Calculated properties

Crystal, Symmetry, Case, Method, Remark, Result, observed
rhombohedral AgI (silver iodide), #160, -, HSE06, -, theoretical smallest direct gap 2.02 eV, AgI (P63mc): band gap 2.8 eV
Be2SiS4, Pmn21, -, r2SCAN, -, theoretical smallest direct gap 3.60 eV, -
trigonal InSb2Se4Br, #156, -, HSE06, -, theoretical smallest direct gap 0.90 eV, InSb2Se4Br (C2/m): band gap 1.35 eV (UV-vis diffuse reflectance)
monoclinic BaBiBS4, #12, -, HSE06, -, theoretical smallest direct gap 2.92 eV, band gap 2.34 eV (experimental value quoted from Geng et al.)
LiAs2O3I, P321, -, HSE06, -, theoretical smallest direct gap 3.75 eV, -
orthorhombic CsBiOSe, #36, -, HSE06, -, theoretical smallest direct gap 1.63 eV; ρ 5.84 g/cc, -
orthorhombic KAuTe, #51, -, HSE06, -, theoretical smallest direct gap 2.13 eV, -
orthorhombic CuHgSBr, #31, -, HSE06, -, theoretical smallest direct gap 0.36 eV, -
trigonal K2CaGe2Te2O12, #147, -, HSE06+D3, -, theoretical smallest direct gap 5.34 eV; ρ 4.68 g/cc; energy relative to competing phases 75 meV atom⁻¹, -
rhombohedral KPt2S3, #166, -, HSE06, -, theoretical smallest direct gap 2.12 eV, -
tetragonal KAuS2, #127, -, HSE06, -, theoretical smallest direct gap 2.36 eV, -
SrZn2F6, P-31m, -, HSE06, -, theoretical smallest direct gap 7.36 eV, -
rhombohedral Cs3Tl3WO6, #146, -, HSE06, -, theoretical smallest direct gap 3.21 eV, -
hexagonal TmSF, #194, -, HSE06, 4f levels left out, theoretical smallest direct gap 4.41 eV, -
hexagonal KCuSe, #194, -, HSE06, -, theoretical smallest direct gap 1.35 eV, -
Cs3OBr, P63/mmc, -, HSE06, -, theoretical smallest direct gap 3.01 eV, -
trigonal SrTa2O6 (strontium metatantalate), #162, no spin, r2SCAN, -, theoretical smallest direct gap 4.96 eV, "SrTa2O6 (orthorhombic, Pnma): band gap 4.4 eV"
tetragonal CsAgH2, #140, -, r2SCAN+rVV10, -, theoretical smallest direct gap 2.48 eV, -
monoclinic Mg4BeSi10O25, #9, -, r2SCAN, -, theoretical smallest direct gap 5.72 eV, -
trigonal TaMoSe3Cl, #156, -, HSE06, -, theoretical smallest direct gap 1.18 eV, -
orthorhombic NaHgAs, #57, -, HSE06, -, theoretical smallest direct gap 1.84 eV; theoretical band gap with SOC 1.60 eV, -
hexagonal SrPb4(PO4)3(OH), #173, -, HSE06, -, theoretical smallest direct gap 5.29 eV; theoretical band gap with SOC 4.77 eV, -
orthorhombic Ga2SbSeBr, #31, -, HSE06, -, theoretical smallest direct gap 1.25 eV; ρ 4.40 g/cc, -
rhombohedral Ga2(CN2)3, #167, -, HSE06, -, theoretical smallest direct gap 3.09 eV, -